| Crystal | Symmetry | System | Method | Remark | Volume per atom [Å3/atom] | measured |
|---|---|---|---|---|---|---|
| Pb3Mg2S3Se2 | Imm2 | - | r2SCAN | - | 24.4 | - |
| CaLaIrPt | Amm2 | - | r2SCAN | - | 23.5 | - |
| CdLi2SiS2Te2 | C2 | - | SG4 | - | 24.2 | - |
| Ru11Si5 | Pm-3m | - | PBEsol | - | 13.0 | - |
| ZrSc4O | C2/c | uniaxial [100] strain of +3% | r2SCAN | - | 20.3 | - |
| ordered Ba0.5Sr0.5AgP | P-3m1 | - | MACE-MPA-0 (machine-learned potential) | - | 25.0 | - |
| NiCN2 | P63/mmc | - | PBEsol | not the ground state; doubtful | 9.0 | volume 9.98 Å³/atom (293 K, diffraction) |
| BN | Fmm2 | - | vdW-DF3-opt1 | - | 8.9 | BN (F-43m): volume 5.91 Å³/atom (diffraction) |
| Ni2Cu | Immm | - | LDA | - | 10.3 | - |
| Zn6GeO8 | Fm-3m | at 6 GPa | PBEsol | - | 12.8 | - |
| CClN | R3m | - | LDA | - | 17.4 | CClN (Pmmn): volume 21.63 Å³/atom (diffraction) |
| Ta2ZnO6 | P4_2/mnm | +1% biaxial strain parallel to (100) | PBEsol | - | 11.6 | unstrained Ta2ZnO6 (Pbcn): volume 11.32 Å³/atom (diffraction) |
| AgPd5 | C2/m | - | PBEsol | - | 14.9 | - |
| BiCsS2 | R3m | - | PBEsol | - | 29.6 | - |
| MoB-type WB | - | +0.5% biaxial strain parallel to (110) | r2SCAN | - | 10.4 | unstrained WB (I41/amd): volume 10.27 Å³/atom (diffraction) |
| TiSr4GeO8 | Cmmm | - | rigid-ion Morse (force field) | - | 13.5 | - |
| ordered Zr0.5Ti0.5O2 | Pmmm | - | SevenNet-l3i5 (machine-learned potential) | - | 12.1 | - |
| CaZn | Pnma | - | PBEsol | - | 25.3 | - |
| Co2Y2LaB2O3 | I4/mmm | - | PBEsol | - | 12.3 | - |
| Au2CdBaAs2 | P-3m1 | - | r2SCAN | - | 23.4 | - |
| ZnSnPb2S4 | Pm | - | r2SCAN | - | 28.1 | - |
| Bi3SnGaZn | Imm2 | - | HSE06 | - | 34.0 | - |
| Sn5Se5S | Cm | - | r2SCAN | - | 27.2 | - |
| Zn17Ce2 | R-3m | - | MACE-MPA-0 (machine-learned potential) | - | 16.4 | volume 16.68 Å³/atom (diffraction) |
| chalcopyrite InAgSe2 | - | uniaxial [001] strain of +0.8% | r2SCAN | - | 28.1 | unstrained InAgSe2 (I-42d): volume 27.27 Å³/atom (diffraction) |
| TaZnPd6 | P-6m2 | - | PBEsol | - | 14.6 | - |
| Sn4Si9C | Cm | +0.8% uniaxial strain along [001] | r2SCAN | - | 21.8 | - |
| ordered SnSe0.75Te0.25 | Cmmm | +2.4% biaxial strain parallel to (010) | mBEEF | - | 29.7 | - |
| SnTi2PbO6 | Amm2 | uniaxial [100] strain of -1% | HSE06 | - | 13.6 | - |
| AuCoS2 | R-3m | - | mBEEF | - | 16.8 | - |
| fluorite CeO2 | - | - | PBEsol | - | 13.1 | volume 13.18 Å³/atom (298 K, diffraction) |
| Tl2InBi3 | P4/mmm | - | PBEsol | - | 29.3 | - |